Computed values

Q: What does HSE06 give for zinc-blende ZnTe (+3.6% equibiaxial strain in (001), other strain components zero)?
A: The computed direct gap E_g,dir is 1.293 eV.
In experiments on unstrained ZnTe (cubic, F-43m), the band gap is 2.26 eV (300 K).

Q: What does PBE0 give for GaAlO3 (space group No. 155)?
A: The computed direct gap E_g,dir is 6.430 eV.
Experimentally, GaAlO3 (alloy, R-3c) has a band gap of 6.45 eV (film, XPS energy-loss onset).

Q: What does RPBE give for AgCuGa2Se4 (space group No. 82) (external pressure of 1.5 GPa)?
A: The computed direct gap E_g,dir is 0.315 eV.

Q: What does HSE06@PBE give for MgZn3S4 (space group P-43m) (-1.5% biaxial strain in the (111) plane, other dimensions held)?
A: The computed direct gap E_g,dir is 3.478 eV.
In experiments on Zn0.75Mg0.25S (alloy, P63mc), the band gap is 3.95 eV (film, 300 K, optical transmission).

Q: What does LDA give for CuGaS2 (space group R3m)?
A: The computed direct gap E_g,dir is 0.366 eV.
In the lab, CuGaS2 (chalcopyrite, I-42d) shows a band gap of 2.4 eV (300 K).

Task: estimate the HSE06 result for ScCu2InO4 (space group P-3m1) (+3% biaxial strain in the (0001) plane, other dimensions held).
Answer: computed direct gap E_g,dir 2.787 eV

Task: estimate the GW (G0W0 from LDA) result for InScNP (space group No. 156).
Answer: computed direct gap E_g,dir 1.752 eV

Q: What does HSE06@PBE give for BeZnSeTe (space group No. 156)?
A: The computed direct gap E_g,dir is 2.094 eV.

Task: estimate the r²SCAN result for CdZnO2 (space group No. 160).
Answer: computed direct gap E_g,dir 0.332 eV

Q: What does B3LYP give for InAlPAs (space group No. 31)?
A: The computed direct gap E_g,dir is 2.095 eV.

Q: What does HSE06 give for CdHgTe2 (space group P-4m2) (at 3 GPa)?
A: The computed direct gap E_g,dir is 0.809 eV.

Task: estimate the PBEsol result for NaHF2 (space group No. 166).
Answer: computed direct gap E_g,dir 7.019 eV